Calculated properties

Task: estimate the GGA-PBEsol result for CuIn2 in No. 12.
Answer: theoretical band gap 0.00 eV

Task: estimate the DFT-LDA result for HfGeSiS6 in P2.
Answer: theoretical band gap 1.31 eV

Task: estimate the r²SCAN+D3(BJ) result for ordered Cd0.5Mg0.5S0.5Se0.5 in No. 156.
Answer: theoretical band gap 2.00 eV

Q: What does HSEsol give for In2AlP2Bi in P3m1?
A: The theoretical band gap is 0.00 eV.

Task: estimate the GGA-PBEsol result for In5P4Sb in I-4m2.
Answer: theoretical band gap 0.00 eV

Task: estimate the HSE result for cubic perovskite potassium metaniobate (+3% equibiaxial strain in (001)).
Answer: theoretical band gap 2.53 eV

Q: What does WC+SOC give for rock-salt indium(II) telluride (P = 1 GPa)?
A: The theoretical band gap is 0.00 eV.
As measured, InTe (I4/mcm) at ambient pressure has a band gap of 0.22 eV (polycrystal, optical absorption).

Q: What does GGA-PBEsol give for Sc2GaAl3N6 in No. 8?
A: The theoretical band gap is 1.32 eV.

Q: What does HSE06@PBE give for K2NiF4-type Ca2SiO4 in I4/mmm?
A: The theoretical band gap is 6.37 eV.

Task: estimate the GGA-PBE result for LaZrNO2 in No. 51.
Answer: theoretical band gap 1.37 eV
Experimentally, LaZrNO2 (Pnma) has a band gap of 2.8 eV.

Q: What does GGA-PBE give for Sc5Sn3 in No. 193?
A: The theoretical band gap is 0.00 eV.

Q: What does LAK give for VMoN2 in No. 194 (-1.6% equibiaxial strain in (0001))?
A: The theoretical band gap is 0.00 eV.

Task: estimate the HSE06@PBE result for MgCd5Se3Te3 in No. 156 (+1% [0001] uniaxial strain).
Answer: theoretical band gap 1.00 eV

Q: What does PBEsol+D3(BJ) give for wurtzite aluminium arsenide in No. 186?
A: The theoretical band gap is 1.64 eV.
In experiments on AlAs (F-43m), the band gap is 2.16 eV (298 K).

Q: What does HSE06@PBE give for InOF (indium oxide fluoride) in No. 70?
A: The theoretical band gap is 3.06 eV.

Q: What does r²SCAN+D3(BJ) give for a sheet of Sb2Te3?
A: The theoretical band gap is 0.92 eV.